DFT results

compound	space group	case	observed	functional	remark	result
trigonal SrCaCu2As2	#164	-	-	PBEsol	-	formation energy -0.82 eV per atom
monoclinic SrMg3Ge8O20	#6	-	-	HSE06	-	calculated smallest direct gap 4.636 eV; median energy of the optical transitions 12.42 eV
Cd2WVN4	P-6m2	-	-	PBEsol+DMFT	-	largest lasting moment of a d shell in the paramagnet 0.559 μB; largest instantaneous moment of a d shell 1.701 μB; mass enhancement of the quasiparticles 1.718
tetragonal InGaAlSb3	#107	-	-	PET-MAD-S 1.6 (machine-learned potential)	-	elastic constant C44 21.76 GPa; Poisson's ratio (Hill average) 0.289; longitudinal speed of sound in a polycrystal 3.858 km/s; transverse speed of sound in a polycrystal 2.101 km/s; elastic Debye temperature 232.8 K
tetragonal BaSrTi2Sn4O12	#107	biaxial ε_∥ = -1%, (001) plane	-	HSE06	-	calculated smallest direct gap 3.199 eV
Ru2CuAl6	C2/c	-	-	r2SCAN	-	volume 16.4 Å³ per atom
Cu2CrCl6	R3	-	-	SevenNet-l3i5 (machine-learned potential)	doubtful: it includes the strain energy of another functional's geometry	formation energy -0.74 eV per atom
tetragonal NbWAu8	#83	-	-	MACE-MPA-0 (machine-learned potential)	-	lowest optical phonon at the zone centre (negative if imaginary) 50.87 cm⁻¹
BiGaCl6	R-3	-	-	PBEsol	-	volume 24.5 Å³ per atom
tetragonal Y2BiC2	#139	with the lattice vectors of Y2BiO2	-	r2SCAN	-	calculated band gap 0.00 eV
tetragonal Mg4Ta2Pd3Pt3	#123	-	-	PET-OMat-S (machine-learned potential)	-	shear modulus (Hill average) 51.08 GPa; Young's modulus (Hill average) 134.8 GPa; elastic constant C11 174.3 GPa; elastic constant C12 84.37 GPa; elastic constant C13 112.6 GPa; elastic constant C33 158.1 GPa
hexagonal TiMoAs	#189	-	-	MACE-MPA-0 (machine-learned potential)	-	volume 15.4 Å³ per atom
orthorhombic NbRh5	#65	-	-	MACE-MPA-0 (machine-learned potential)	-	shear modulus (Hill average) 124.5 GPa; Young's modulus (Hill average) 321.3 GPa; Poisson's ratio (Hill average) 0.290; longitudinal speed of sound in a polycrystal 6.077 km/s; transverse speed of sound in a polycrystal 3.303 km/s; elastic Debye temperature 447.5 K
monoclinic K2ZrTiO6	#8	[100] axis strained uniaxially by -0.8%	-	GW (G₀W₀@r2SCAN)	-	calculated band gap 4.39 eV
InAg2Sb	P4/mmm	-	-	PET-OMAD-S (machine-learned potential)	-	formation energy 0.17 eV per atom
trigonal Sr3Mg2Ag2P4	#164	-	-	PET-MAD-S 1.6 (machine-learned potential)	-	formation energy -1.01 eV per atom
CdSbO2F	P21/m	-	-	SevenNet-l3i5+D3(BJ) (machine-learned potential)	-	lowest optical phonon at the zone centre (negative if imaginary) -51.73 cm⁻¹
R-Nb2O5	-	[001] axis strained uniaxially by -1.2%	unstrained Nb2O5 (C2/m): volume 14.64 Å³/atom (diffraction)	r2SCAN	-	volume 13.9 Å³ per atom
tetragonal Lu3Co2Zn	#123	-	-	BEEF-vdW	-	density of states within about 0.2 eV of the Fermi level 0.568 states/eV per atom; spin polarisation near the Fermi level 4.30 %; largest spin moment on one atom 0.718 μB
PbGe3Te4	R3m	at 2 GPa	-	BEEF-vdW	-	onset of strong absorption (10 per μm) 1.112 eV; reflectance at 589 nm 62.02 %; refractive index at 589 nm 5.231; extinction coefficient at 589 nm 4.032; refractive index at 193 nm 0.801; extinction coefficient at 193 nm 1.585
cubic BaVS3	#221	P = 2 GPa	-	mBEEF	-	density of states within about 0.2 eV of the Fermi level 0.743 states/eV per atom; spin polarisation near the Fermi level 92.45 %
monoclinic Ni4CoSn	#12	-	-	PBEsol	-	calculated band gap 0.00 eV
monoclinic MnIrO4	#10	biaxial ε_∥ = +1%, (100) plane	-	rVV10	-	net magnetic moment 0.36 μB per atom
hexagonal ZrNbP2	#187	P = 5 GPa	-	OFR2	-	calculated band gap 0.00 eV